Compound	Symmetry	System	Functional	Result	observed
TaTiSi$_{4}$	Amm2	using the ZrTiSi$_{4}$ cell parameters	TM	density of states within about 0.2 eV of the Fermi energy 0.478 states/eV per atom	-
L12 Fe3Ga	Pm-3m	+1% biaxial strain in the (001) plane	r2SCAN+SOC	density of states within about 0.2 eV of the Fermi energy 0.400 states/eV per atom; maximum site-projected spin moment 2.564 μB; maximum magnitude of the site-projected orbital moment 0.051 μB	unstrained Fe3Ga (Fm-3m): ordered moment = 2.5 μB (for Fe)